- SnSi$_{3}$CGe$_{3}$ (space group Cm, No. 8): PET-MAD-S 1.6 (machine-learned potential) (remark: without LO-TO splitting) highest zone-center phonon 733 cm-1
- ReO3 (space group P6322), -3% biaxial strain in the (0001) plane: MACE-MPA-0 (machine-learned potential) (remark: without LO-TO splitting) highest zone-center phonon 826 cm-1
- Mg$_{5}$Zn$_{2}$O$_{7}$ (space group Immm, No. 71): SevenNet-l3i5 (machine-learned potential) (remark: without LO-TO splitting) highest zone-center phonon 576 cm-1
- ordered Mg$_{0.5}$Zn$_{0.5}$Se (space group R$\bar{3}$m, No. 166), +2% strain applied along the [0001] axis: PET-OMat-S (machine-learned potential) (remark: without LO-TO splitting) highest zone-center phonon 251 cm-1
- Mg2SSe (space group R-3m), +2.4% biaxial strain in the (11-20) plane: LDA (remark: without LO-TO splitting) highest zone-center phonon 341 cm-1
- ScGaO3 (space group R32), +1.2% biaxial strain in the (0001) plane: PBE (remark: without LO-TO splitting) highest zone-center phonon 611 cm-1
- TiSiO4 (space group P2): MACE-MPA-0 (machine-learned potential) (remark: without LO-TO splitting) highest zone-center phonon 1078 cm-1
- InS (indium monosulfide) (space group R3m, No. 160): r²SCAN+rVV10 (remark: without LO-TO splitting) highest zone-center phonon 296 cm-1 [experiment: InS (Pnnm): highest zone-centre phonon = 317.6 cm⁻¹ (single crystal, 300 K, Raman scattering)]
- NaH (space group Fm-3m), -1% biaxial strain in the (001) plane: PBEsol (remark: without LO-TO splitting) highest zone-center phonon 554 cm-1 [experiment: unstrained NaH (Fm-3m): highest zone-centre phonon = 500.3 cm⁻¹ (powder, zone-centre TO phonon)]
- CuPt-ordered In$_{0.5}$Ga$_{0.5}$Sb: MACE-MPA-0 (machine-learned potential) (remark: without LO-TO splitting) highest zone-center phonon 194 cm-1
- L12 Co$_{3}$Pt, at 20 GPa: PBEsol (remark: without LO-TO splitting) highest zone-center phonon 273 cm-1
- wurtzite gallium antimonide: WC (remark: without LO-TO splitting) highest zone-center phonon 223 cm-1 [experiment: GaSb (zinc blende, F-43m): highest zone-centre phonon = 225.6 cm⁻¹ (Raman scattering)]